DFT results

Crystal & Symmetry & System & Theory & Remark & Result & lab value \\
\hline
Sr2CuZn & Amm2, orthorhombic & constrained to the Sr2IrZn lattice & SCAN & - & mean density of states in a window of roughly ±0.2 eV centred on EF 0.622 states/eV per atom; average vF 4.475 10⁵ m/s & - \\
YScInAl & P4mm & - & r2SCAN meta-GGA & - & formation energy from the elements -0.5 eV per atom & - \\
SiS2 & Cc & - & PET-OMAD-S (machine-learned potential) & - & cell volume per atom 23 Å^3/atom & SiS2 (I-42d): volume = 21.34 Å³/atom (diffraction) \\
CdGa2S4 & P-42m, tetragonal & - & BLYP & - & average electronic part of the relative permittivity 5.765; n_avg (long-wavelength limit, mean over directions) 2.401; linear birefringence (e-ray index minus o-ray index) -0.041 & CdGa2S4 (I-4): electronic permittivity = 6.2 (along c, 300 K), refractive index = 2.3 (single crystal, at 500 nm, in the basal plane) \\
AgPdIn2Bi2 & F222, orthorhombic & - & DFT (PBEsol) & - & formation energy from the elements -0.1 eV per atom & - \\
YAgSSe & Cmm2, orthorhombic & uniaxial strain ε = +1.5% along [010] & HSE06 hybrid DFT & - & calculated lowest direct band-gap energy E_dir 1.837 eV & - \\
InGaSSe2 & R3m & - & PET-OMat-S+D3(BJ) (machine-learned potential) & - & formation energy from the elements -0.6 eV per atom & - \\
TiTa2Nb3 & P4/mmm, tetragonal & - & PET-OMAD-S (machine-learned potential) & without LO-TO splitting & top zone-centre optical mode 216 1/cm & - \\
Nb3Ni2 & I4/mmm, tetragonal & - & MACE-MPA-0 (machine-learned potential) & - & formation energy from the elements -0.1 eV per atom & - \\
In5GaP5As & P3m1, trigonal & under biaxial strain of +2% in the (11-20) plane, other dimensions fixed & r2SCAN meta-GGA & without LO-TO splitting & top zone-centre optical mode 343 1/cm & - \\
InVO4-V & - & at a pressure of 3 GPa & RS-DDH & - & calculated lowest direct band-gap energy E_dir 3.149 eV & - \\
PtSe & R3m & - & DFT (PBEsol) & - & formation energy from the elements -0.2 eV per atom & - \\
FeV & Pm-3m, cubic & -3% equibiaxial strain in (001) & PET-OMat-S (machine-learned potential) & - & cell volume per atom 12 Å^3/atom & unstrained FeV (Pm-3m): volume = 12.32 Å³/atom (diffraction) \\
HfZr2MoN4 & P3m1, trigonal & - & PBEsol+DMFT & - & largest local d moment surviving at long times in the paramagnet 0.190 μB; maximum equal-time d-shell moment 1.691 μB; QP mass enhancement 1.077 & - \\
Na4LiInO4 & C2 & - & r2SCAN meta-GGA & - & average electronic part of the relative permittivity 3.246; n_avg (long-wavelength limit, mean over directions) 1.802 & - \\
tetragonal Heusler Rh2CoSb & - & - & HISS & - & mean density of states in a window of roughly ±0.2 eV centred on EF 0.221 states/eV per atom; electron spin polarization in an energy window around EF 2.03 %; largest atomic spin magnetic moment 2.405 μB & ordered moment = 2.24 μB (tetragonal D022 Heusler, single crystal, for Co, 10 K, single-crystal neutron diffraction) \\
Sr2ZnO3 & Pnma, orthorhombic & +1% equibiaxial strain in (100) & r2SCAN meta-GGA & without LO-TO splitting & top zone-centre optical mode 532 1/cm & - \\
ScRu3C & Pm-3m, cubic & - & LAK & - & cell volume per atom 14 Å^3/atom & - \\
AlB2 & P6/mmm & - & BEEF-vdW & - & cell volume per atom 9 Å^3/atom & - \\
XeF2 & I4/mmm, tetragonal & at a pressure of 2 GPa & DFT-LDA & without LO-TO splitting & top zone-centre optical mode 500 1/cm & - \\
Ti3S2Se4 & P-3m1, trigonal & constrained to the Ge3S2Se4 lattice & HSE12s & - & mean density of states in a window of roughly ±0.2 eV centred on EF 0.096 states/eV per atom & - \\
CsScS2 & P6_3/mmc, hexagonal & at a pressure of 6 GPa & r2SCAN meta-GGA & - & softest optical mode frequency at q = 0 (negative if unstable) 58.54 1/cm; average electronic part of the relative permittivity 5.653; n_avg (long-wavelength limit, mean over directions) 2.377; linear birefringence (e-ray index minus o-ray index) -0.176 & - \\
SrAgZnSi2 & I-4m2, tetragonal & - & HSE06 hybrid DFT & - & bulk elastic modulus 71 GPa & - \\
ZrSnO4 & Cmmm, orthorhombic & - & DFT (PBEsol) & - & softest optical mode frequency at q = 0 (negative if unstable) 118.3 1/cm; isotropic average of the lattice thermal conductivity tensor at 300 K 27.05 W/m-K; mean phonon thermal conductivity κph at 300 K, excluding phonon-isotope scattering 27.77 W/m-K & - \\